Computed values

| Compound | Space group | Case | Functional | Remark | Result | experiment |
|---|---|---|---|---|---|---|
| δ-WN | P-6m2 | -1.5% biaxial strain in the (0001) plane | PBEsol | - | lowest optical phonon at the zone centre (negative if imaginary) 478.0 cm⁻¹ | - |
| CCr4Mo4N7 | P3m1 | -1% biaxial strain in the (0001) plane | PBE | doubtful | density of states within about 0.4 eV of the Fermi level 0.558 states/eV per atom; energy relative to the unstrained cell 3.953 meV/atom; mean in-plane stress, positive in tension -7.061 GPa | - |
| C | Fd-3m | - | PBE | - | theoretical band gap 4.1 eV | band gap 5.4 eV (diamond, 0 K) |
| PtSe | - | sheet | PBEsol | - | density of states within about 0.2 eV of the Fermi level 0.598 states/eV per atom | - |
| O4TiZr | P-4m2 | - | PBEsol | doubtful | mean electron mass 0.99 m_e | - |
| AlCuMo2 | Pmm2 | at 8 GPa | RPBE | - | volume 14 Å³/atom | - |
| Bi2Mo3Zr3 | R32 | -2% biaxial strain in the (0001) plane | PET-MAD-S 1.6 (machine-learned potential) | - | volume 19 Å³/atom | - |
| F8Mg3Zn | C2/m | - | WC | - | energy of formation -3.3 eV/atom | - |
| B2NP | P-6m2 | at 1 GPa | PBE+D3 | - | hole mass (harmonic mean over directions) 0.094 m_e | - |
| GeNi3Pt3Si5 | Pm | +3.6% shear strain between [010] and [001] | PBEsol | - | theoretical band gap 0.0 eV | - |
| GeSi2Sn | R3m | +3% biaxial strain in the (10-10) plane, other dimensions held | LDA | - | density of states within about 0.2 eV of the Fermi level 0.066 states/eV per atom | - |
| PbSSeSn | R3m | - | HSE06@PBE | doubtful: the gap is so narrow that the bands may be crossed or inverted | theoretical band gap 0.1 eV | - |
| O2Ti | P42/nmc | at 2 GPa | PBE | - | volume 10 Å³/atom | O2Ti (P42/mnm) at ambient pressure: volume 10.38 Å³/atom (diffraction) |
| NbS8VW2 | Pmm2 | -1.5% biaxial strain in the (010) plane | PBE+D3(BJ) | - | lattice constant a 3.140 Å; lattice constant b 11.92 Å; lattice constant c 5.448 Å; density 6.252 g/cm³; mean distance to the nearest neighbour 2.381 Å; shortest distance from V to its first shell of neighbours 2.341 Å | - |
| EuBi3 | P4/mmm | - | PBEsol | - | density 10.85 g/cm³ | - |
| AlGaHgS4 | P2 | +1.5% shear strain between [010] and [100] | PBEsol | - | mean distance to the nearest neighbour 2.309 Å; shortest distance from Hg to its first shell of neighbours 2.536 Å; longest distance from Hg to its first shell of neighbours 2.547 Å | - |
| TaNbO4 | Cmmm | - | PBEsol | - | energy of formation -2.7 eV/atom | - |
| K2SrC2O6 | R-3m | on the lattice of K2CaC2O6 | PBEsol | doubtful | mean electron mass 0.72 m_e | - |
| BrCl4Li5 | I4/mmm | - | PET-OMat-S (machine-learned potential) | without LO-TO splitting | top optical phonon 358 cm-1 | LiBr0.2Cl0.8 (alloy, Fm-3m): highest zone-centre phonon 189 cm⁻¹ (film, 295 K, far-infrared transmission minimum) |
| B3N2P | Imm2 | - | r2SCAN | - | volume 8 Å³/atom | - |
| Ag | Fm-3m | - | RPBE | - | elastic constant C44 35.27 GPa; Poisson's ratio (Hill average) 0.357; longitudinal speed of sound in a polycrystal 3.315 km/s; transverse speed of sound in a polycrystal 1.561 km/s; elastic Debye temperature 197.3 K | C44 43.7 GPa (single crystal), Poisson's ratio 0.379 (polycrystal, drawn rod, static lateral contraction), longitudinal speed of sound 3704 m/s (293 K), transverse speed of sound 1.61 km/s (polycrystal, 295 K), Debye temperature 214 K (from elastic constants) |
| CsI6Pb2Rb | P4/mmm | - | LDA | - | hole mass (harmonic mean over directions) 0.112 m_e | - |
| orthorhombic N2SiZn | Pna21 | +1% biaxial strain in the (001) plane | r2SCAN | - | mean electron mass 0.34 m_e | - |
| AuOH | Fddd | - | PBE | - | density 10.22 g/cm³; mean distance to the nearest neighbour 1.884 Å; lattice constant a 6.986 Å; lattice constant b 8.250 Å; lattice constant c 9.655 Å; mean distance from the Au site to its 6 nearest neighbours 2.107 Å | - |